At the PBEsol level, Ga$_{2}$BP$_{3}$ in I-4m2, #119 shows a K$_{0}$ of 105 GPa.
At the r2SCAN level, Mg$_{2}$CdZnTe$_{4}$ in R3m, #160 shows an average volume per atom of 32.8 Å³/atom.
At the r2SCAN level, Mg$_{4}$SiGe$_{3}$N$_{8}$ in P1, #1 shows an electron effective mass m* of 0.28 m₀.
According to HSE06, ordered GaAs$_{0.25}$Sb$_{0.75}$ in P3m1, #156 (remark: doubtful: it includes the strain energy of another functional's geometry) has a formation enthalpy of -0.26 eV atom⁻¹.
According to HSE06, ordered Cd$_{0.25}$Hg$_{0.75}$Te in R3m, #160 has a theoretical band-gap energy of 0.20 eV.
At the HSE06 level, InGa$_{3}$PSb$_{2}$As in Pmm2, #25 (-3% uniaxial strain along [001]) shows an average volume per atom of 26.2 Å³/atom.
According to r2SCAN, wurtzite magnesium telluride (+0.75% biaxial strain in the (0001) plane) (remark: without LO-TO splitting) has a maximum zone-center phonon frequency (no LO-TO splitting) of 263 cm⁻¹.
According to DD-r2SCANH, yttrium orthoaluminate (YAlO$_{3}$) in P6$_{3}$cm, #185 has a theoretical band-gap energy of 7.13 eV.
At the PBEsol level, tungsten dioxide (WO$_{2}$) in Fm-3m, #225 (at 10 GPa) shows an average volume per atom of 9.5 Å³/atom. Measurements on WO2 (P21/c) at ambient pressure find a volume of 11.09 Å³/atom (diffraction).
At the PBEsol level, BaCaAu$_{2}$Bi$_{2}$ in P-3m1, #164 (on the lattice of BaCaAu2Sb2) (remark: without LO-TO splitting) shows a maximum zone-center phonon frequency (no LO-TO splitting) of 191 cm⁻¹.
According to HISS, Fe2PdAl3 in P-3m1 (remark: doubtful: a missing or small moment may come from starting with too little spin, or none) has an average volume per atom of 12.1 Å³/atom.
According to r2SCAN, CdHg$_{4}$S$_{4}$Se in R3m, #160 (remark: without LO-TO splitting) has a maximum zone-center phonon frequency (no LO-TO splitting) of 283 cm⁻¹.
According to r2SCAN, LiNbPtCd in F-43m, #216 (on the lattice of LiNbPtZn) has an average nearest-neighbor distance ⟨d$_{NN}$⟩ of 2.663 Å and a mean Cd-site bond distance (CN = 8) of 2.663 Å.
At the HSE06 level, MnInAl in Pmmm, #47 shows an electronic DOS in a window of about ±0.4 eV centered on the Fermi energy of 0.352 states/eV per atom and a maximum spin magnetic moment on a single atom of 3.959 μ_B.
According to LC-ωPBE, BaSr$_{2}$CaTe$_{4}$ in Cmmm, #65 has a theoretical minimum direct band gap of 6.723 eV.
According to r2SCAN, InZr$_{3}$ in I4/mmm, #139 has an electronic DOS in a window of about ±0.2 eV centered on the Fermi energy of 0.841 states/eV per atom, an average Fermi velocity of 3.328 10⁵ m/s, a Drude plasma energy ħω_p averaged over directions of 3.734 eV, an ab-plane unscreened plasma frequency of 4.258 eV, a Drude plasma energy ħω_p along the c axis of 2.360 eV and a direction-averaged ρλ of 14.14 10⁻¹⁶ Ω m².
According to MACE-MPA-0 (machine-learned potential), ZrTiCuIn in P4mm, #99 has a formation enthalpy of -0.16 eV atom⁻¹.
At the PBEsol level, In$_{2}$GaP$_{3}$ in R3, #146 shows an electron effective mass m* of 0.08 m₀.
At the HISS level, chalcopyrite AgInSe2 in I-42d shows an average volume per atom of 27.9 Å³/atom. As measured, it has a volume of 27.27 Å³/atom (diffraction).
According to PBEsol+D3(BJ)-ATM, CsAgMgTe2 in I-4m2 (-1.5% uniaxial strain along [100]) has a lowest zone-center optical phonon frequency (negative if imaginary) of 52.51 cm⁻¹, an ε$_{∞}$ (isotropic average) of 6.693 and a n$_{∞}$ (orientational average) of 2.587.
According to PET-MAD-S 1.6 (machine-learned potential), Ag$_{3}$TaS$_{3}$Te in R3m, #160 (remark: without LO-TO splitting) has a maximum zone-center phonon frequency (no LO-TO splitting) of 411 cm⁻¹.
According to AM05+SOC, TiAg in Pm-3m, #221 has an electronic DOS in a window of about ±0.2 eV centered on the Fermi energy of 1.118 states/eV per atom, a maximum spin magnetic moment on a single atom of 0.663 μ_B and a largest single-atom μ$_{orb}$ (magnitude) of 0.003 μ_B.
At the DD-RSH-CAM level, Ba$_{3}$BrCl$_{5}$ in Amm2, #38 shows a theoretical band-gap energy of 7.26 eV.
According to PBEsol, Y$_{2}$CuIn in Fm-3m, #225 has an elastic stiffness constant C$_{44}$ of 38.14 GPa, a Poisson's ratio (Hill) of 0.314, a polycrystalline longitudinal sound velocity of 4.149 km s⁻¹, a transverse sound velocity v$_{t}$ of the polycrystalline aggregate of 2.162 km s⁻¹ and a Debye temperature Θ$_{D}$ from the average sound velocity of 252.2 K.
At the PBEsol level, Fe$_{9}$Ge in C2/m, #12 (at 5 GPa) (remark: without LO-TO splitting) shows a maximum zone-center phonon frequency (no LO-TO splitting) of 326 cm⁻¹.
At the PET-MAD-S 1.6 (machine-learned potential) level, Ba$_{3}$Sr$_{3}$AsP$_{2}$Br$_{3}$ in Cm, #8 shows a formation enthalpy of -1.92 eV atom⁻¹.
At the PBEsol level, Ti3MoGe2 in P-3m1 shows an elastic stiffness constant C$_{33}$ of 331.0 GPa, an elastic stiffness constant C$_{44}$ of 37.16 GPa, a Drude plasma energy ħω_p averaged over directions of 3.379 eV, an ab-plane unscreened plasma frequency of 2.908 eV, a Drude plasma energy ħω_p along the c axis of 4.164 eV and a direction-averaged ρλ of 13.15 10⁻¹⁶ Ω m².
According to TASK, SrO$_{3}$ in Aea2, #41 has an electron effective mass m* of 1.64 m₀.
According to PBEsol, Ti$_{3}$CuAl$_{2}$ in P3m1, #156 has a ρλ perpendicular to the c-axis of 8.275 10⁻¹⁶ Ω m², a c-axis resistivity–mean free path product of 41.59 10⁻¹⁶ Ω m² and a Poisson's ratio (Hill) of 0.394.
According to EAM (force field), TiMo$_{7}$ in P4/mmm, #123 (-3% biaxial strain in the (001) plane, other dimensions held) has a lowest zone-center optical phonon frequency (negative if imaginary) of 159.3 cm⁻¹.
According to PBEsol, SrCuP in P-6m2, #187 has a formation enthalpy of -0.83 eV atom⁻¹.
According to HSE06, ScZrSnN in P-3m1, #164 has an average volume per atom of 16.9 Å³/atom.